- AsOF (P21): DFT-LDA (remark: doubtful: it relaxed to a cell whose proportions differ from the given one's by over 8%) volume 14.2 Å³/atom
- Zr2MoAg (No. 123): HISS volume 19.6 Å³/atom
- Sc3Se2S (Immm), +2% uniaxial strain along [001]: MS0 volume 19.9 Å³/atom
- Ag2HgSnS3Se (No. 8): r2SCAN meta-GGA volume 25.5 Å³/atom
- Ga4AlAs3Sb2 (No. 160), under biaxial strain of +1.2% in the (10-10) plane: HISS volume 25.2 Å³/atom
- InAl3As4 (No. 215): GFN1-xTB (tight binding) volume 22.6 Å³/atom
- InAl3BSb5 (No. 160): DFT (PBEsol) volume 27.9 Å³/atom
- CaSb2SnO6 (No. 146): rMS-RPBEl (remark: doubtful) volume 17.4 Å³/atom
- Mg2Cu3S4Te (R3m): HSE06 hybrid DFT volume 21.1 Å³/atom
- Cs2ZrBr5I (No. 107): rev-vdW-DF2 volume 37.5 Å³/atom
- Ruddlesden-Popper distrontium titanate (No. 139): vdW-DF-C09 volume 13.4 Å³/atom; vs experiment: volume 13.58 Å³/atom (diffraction)
- NbRh2Al3 (No. 123): HSE06 hybrid DFT volume 14.2 Å³/atom
- Mo4SiC2P (No. 187): r2SCAN meta-GGA volume 12.7 Å³/atom
- Zr2Nb5 (No. 166): r2SCAN+rVV10 volume 19.1 Å³/atom
- NaBrF2 (No. 194), uniaxial strain ε = -1% along [0001]: DFT-LDA volume 16.8 Å³/atom
- MgZnO2 (No. 160): MS-B86bl volume 12.2 Å³/atom
- PbSn3Se4 (Cmmm): PET-OMat-S (machine-learned potential) volume 28.4 Å³/atom
- Fe4TiSi3 (No. 123): HISS volume 10.3 Å³/atom
- Pb2Cd2S3Te (No. 6), uniaxial strain ε = +3% along [010]: HSE06 hybrid DFT volume 30.9 Å³/atom
- SnSi5 (No. 119), uniaxial strain ε = -1.5% along [001]: PET-OMAD-S (machine-learned potential) volume 22.0 Å³/atom
- Co4RuWSi4 (No. 65): DFT (PBEsol) volume 12.1 Å³/atom
- Sn2ZrSe6 (No. 148): HSE06+D3(BJ) volume 24.7 Å³/atom
- La2BCl (No. 166): HSE03+SOC volume 26.0 Å³/atom
- Mg2C3 (dimagnesium tricarbide) (No. 12): HSE06 hybrid DFT volume 10.8 Å³/atom
- AuCuIn2Te4 (No. 121): r2SCAN meta-GGA volume 31.8 Å³/atom
- BaO (F-43m): DFT-LDA volume 24.8 Å³/atom
- Zr3Cu4Ga2 (No. 189): r2SCAN meta-GGA volume 16.0 Å³/atom
- Co3CuAl2 (No. 99): DFT (PBEsol) volume 11.4 Å³/atom
- AlGa3P4 (No. 156): r2SCAN meta-GGA volume 20.3 Å³/atom
- MnAl (manganese aluminum) (No. 221): HSE06 hybrid DFT volume 14.9 Å³/atom
- La2AgAuIn2Ga4 (No. 5): OFR2 volume 21.6 Å³/atom
- Ag2BC2 (No. 139): MS-B86bl volume 13.1 Å³/atom